Simulation summary

- orthorhombic PbBr₂: PET-OMat (a learned potential that was trained on PBE), at its own relaxed structure and not DFT's (remark: in space group Cmce) mean atomic volume 41.9 Å^3/atom [observed: volume = 30.32 Å³/atom (diffraction)]
- LiBa4Ga5Se12 (space group P-421c): BEEF-vdW mean atomic volume 29.3 Å^3/atom [observed: volume = 27.35 Å³/atom (93 K, diffraction)]
- TbB₄ (space group P4/mbm): r2SCANh mean atomic volume 10.1 Å^3/atom [observed: volume = 10.25 Å³/atom (diffraction)]
- hexagonal Pd₂Ge: HSE06 mean atomic volume 15.0 Å^3/atom
- β-FeB (space group Pnma): r2SCAN+rVV10 mean atomic volume 8.1 Å^3/atom [observed: volume = 8.23 Å³/atom (300 K, diffraction)]
- K₂Mg(CO₃)₂ (space group R3̄m): BLYP mean atomic volume 13.1 Å^3/atom
- Sr₂(VO)₃(SeO₃)₅ (space group Pnma): r2SCAN mean atomic volume 14.5 Å^3/atom [observed: volume = 14.57 Å³/atom (293 K, diffraction)]
- xenotime-type LuPO₄: optB88-vdW mean atomic volume 11.7 Å^3/atom [observed: volume = 11.40 Å³/atom (diffraction)]
- orthorhombic GdMnO₃: RPBE mean atomic volume 12.3 Å^3/atom [observed: volume = 11.59 Å³/atom (diffraction)]
- LiBaB₉O₁₅ (space group R3̄c): r2SCAN+rVV10 mean atomic volume 11.3 Å^3/atom [observed: volume = 11.43 Å³/atom (diffraction)]
- orthorhombic InVO₄: HSE06 mean atomic volume 13.6 Å^3/atom [observed: volume = 13.53 Å³/atom (diffraction)]
- Ba3InS4Cl (space group I4/mcm): revPBE+D3 mean atomic volume 27.5 Å^3/atom [observed: volume = 27.93 Å³/atom (296 K, diffraction)]